DFT results

[LDA] Hg1 Pb2 S4 Sn1 (P2/m, No. 10), at the lattice parameters of Pb2SnHgSe4: electronic DOS in a window of about ±0.2 eV centered on the Fermi energy = 0.103 states/eV per atom
[PBEsol] Cu1 K1 P1 S4 (I-4, No. 82): volume per atom = 24.6 Å^3/atom
[OFR2] Ca1 O9 Ta7 (P4/mmm, No. 123): ΔH_f = -2.33 eV atom⁻¹
[HSE06] F4 Gd3 S2 (I4/mmm, No. 139), uniaxial strain ε = +3% along [001]: electronic DOS in a window of about ±0.2 eV centered on the Fermi energy = 0.142 states/eV per atom, spin polarisation near the Fermi level = 48.96 %, largest local magnetic moment (spin contribution) = 7.035 μ_B, ΔE vs. the undeformed cell = 5.430 meV/atom, uniaxial stress (tension positive) = 3.284 GPa
[HSE06] InCr4NiSe8 (F-43m) (remark: doubtful): net spin moment = 0.78 μB per atom
[LDA] Cs2 I1 N3 (P4/mbm, No. 127) (remark: doubtful: it includes the strain energy of another functional's geometry): ΔH_f = -0.88 eV atom⁻¹
[WC] Au1 Pd3 Zr4 (Pm, No. 6): electronic DOS in a window of about ±0.2 eV centered on the Fermi energy = 0.994 states/eV per atom
[r²SCAN] As1 O6 Sc1 Ti2 (R3, No. 146): calculated energy gap = 0.00 eV
[HSE06] Ir1 K1 Te2 (R-3m, No. 166): calculated lowest direct band-gap energy E_dir = 1.711 eV, G_VRH = 27.31 GPa, VRH-averaged elastic modulus E = 69.05 GPa, elastic stiffness constant C11 = 125.7 GPa, elastic stiffness constant C12 = 36.34 GPa, elastic stiffness constant C13 = 25.75 GPa
[r²SCAN] Nb1 Pt2 (Fd-3m, No. 227), at the lattice parameters of NbNi2: ν_VRH = 0.327, polycrystalline longitudinal elastic wave velocity v_l = 7.583 km s⁻¹, transverse sound velocity v_t of the polycrystalline aggregate = 3.845 km s⁻¹, elastic-constant Debye temperature T_D = 549.9 K
[Stillinger-Weber (force field)] Hg7 S2 Se2 Te3 (R3m, No. 160): volume per atom = 29.4 Å^3/atom
[PBEsol] As1 Cu3 S4 (P-43m, No. 215), -1% (111) biaxial strain: volume per atom = 17.7 Å^3/atom [lab value: unstrained As1 Cu3 S4 (Pmn21): volume = 18.27 Å³/atom (diffraction)]